GdHfGe (P4/nmm, No. 129) by r2SCAN meta-GGA -> formation energy per atom -0.72 eV per atom
Al₂S₃ (dialuminum trisulfide) (R3̄c, No. 167) by r²SCAN+rVV10 -> G 60 GPa, modulus of elasticity in tension 153 GPa
Li₂BaTe₂ (I4/mmm, No. 139) by r2SCAN meta-GGA -> incompressibility 31 GPa
Ta4V9 (R-3m), (01-15) surface by r2SCAN meta-GGA -> workfunction 3.93 eV
HfTi₃N(211) surface (Pmn2₁, No. 31) by r2SCAN meta-GGA -> surface energy σ 2.22 J m-2
mullite-type Bi₂Al₄O₉ by G0W0 with spin-orbit coupling -> calculated Eg 4.69 eV
Sc₂InS(101̄0) surface (P6₃/mmc, No. 194) by r²SCAN+rVV10 -> surface energy σ 1.08 J m-2
HfZr₄N₅ (I4/m, No. 87), Oᵢ by r2SCAN meta-GGA -> ΔV_rel(O_i) 11.1 Å3, M_tot(host cell + one O atom) − M_tot(host cell) 0.00 μ_B
LaFeGe₃(001) surface (I4mm, No. 107) by r2SCAN meta-GGA -> surface energy σ 1.11 J m-2
Ba₃SbBO₃ (P6₃/mmc, No. 194) by G₀W₀@r²SCAN -> calculated direct–fundamental quasiparticle gap difference (G₀W₀, electron–hole interaction neglected) 0.04 eV
rock-salt zirconium(III) nitride(100) surface by RPA, on RPBE's structures -> CO adsorption energy E_ads calculated within the random-phase approximation (RPA) -0.58 eV
Ag₈In₈Te₁₅Br (C2, No. 5) by HSEsol -> calculated Eg 0.00 eV
LuMoO₄ (P1̄, No. 2) by r2SCAN meta-GGA -> magnetic moment 0.00 μB per atom
CdAlSbTe (R3m, No. 160) by DD-r²SCANH with spin-orbit coupling -> calculated Eg 1.70 eV
VFeAs₂(010) surface (Pmc2₁, No. 26) by r2SCAN meta-GGA -> surface energy σ 1.10 J m-2
SrZn₂As₂(103) surface (Pnma, No. 62) by r2SCAN meta-GGA -> surface energy σ 0.66 J m-2
Sr₃Ga₂O₆ (R3̄, No. 148) by r2SCAN meta-GGA -> formation energy per atom -2.62 eV per atom
Y₂Ge (P6̄2m, No. 189), pH: 7 by a Pourbaix diagram (r²SCAN, with tabulated energies of ions and oxides) -> Gibbs free energy relative to the stable Pourbaix phases at 0 V and pH 7 3.55 eV per atom, fraction of non-O, non-H atoms dissolved or released as gas at pH 7 and 0 V 33 %, V(O-containing solid products)/V(parent) at pH 7, E = 0 V 0.8
HfZrN₂ (R3̄m, No. 166) by DFT-LDA -> density 10.87 g/cm^3, ΔE vs. competing phases 25 meV per atom, D(EF) 0.31 per eV per atom
CaPdGa₂ (Cmcm, No. 63) by r²SCAN+rVV10 -> incompressibility 75 GPa
RbZr₂Sb₃O₁₂ (R3̄c, No. 167) by r2SCAN meta-GGA -> magnetic moment 0.00 μB per atom
Mg₃Ag₄In(011̄8) surface (R3̄m, No. 166) by r²SCAN+rVV10 -> surface energy σ 1.03 J m-2
Y₂Mn₂O₇ (Fd3̄m, No. 227) by r²SCAN+U -> maximum magnetic moment on an individual atom 2.71 μ_B, saturation magnetization 0.57 T, magnetic energy difference ΔE = E_other − EFM (lowest-energy other order) 5 meV per magnetic atom [experiment: saturation moment per atom 0.4818 μB (powder, 5 K, magnetization versus field)]
Ta2OsAl3 (P63/mmc) by r2SCAN meta-GGA -> volume per atom 15.3 Å^3/atom
orthorhombic lithium indium disulfide by r2SCAN meta-GGA -> density 3.37 g/cm^3, ΔE vs. competing phases -64 meV per atom, cohesive energy Ec 3.60 eV per atom [experiment: density 3.44 g/cm³ (single crystal, annealed, rose-coloured)]
xenotime-type scandium(III) phosphate, Beᵢ by the study of a defect (r²SCAN, against HSE06's band edges) -> ΔHf of the defect at EF = E_VBM + Eg/2 in its most favorable growth limit 1.60 eV, interstitial formation energy at mid-gap (elemental reference) -0.62 eV
Fe3CoGa (Cm) by r²SCAN+rVV10 -> G 82 GPa, modulus of elasticity in tension 211 GPa
Li₄Ba₃Bi₄ (Immm, No. 71) by r²SCAN+rVV10 -> density 6.39 g/cm^3, ΔE vs. competing phases -9 meV per atom, cohesive energy Ec 3.07 eV per atom, D(EF) 0.14 per eV per atom
Sr₄Cu₂O₇ (P2₁/c, No. 14), neutral V(O) by r2SCAN meta-GGA -> net moment change per monovacancy (ΔM_vac) 0.00 μ_B
Mg2Cd3TeS4 (I-4m2), (001) surface by r2SCAN meta-GGA -> surface energy σ 0.50 J m-2
Ba₅Ta₄O₁₅ (P3̄m1, No. 164) by r²SCAN+rVV10 -> formation energy per atom -3.38 eV per atom
LiTaF₆ (lithium hexafluorotantalate) (R3̄, No. 148) by r²SCAN+rVV10 -> G 24 GPa, modulus of elasticity in tension 53 GPa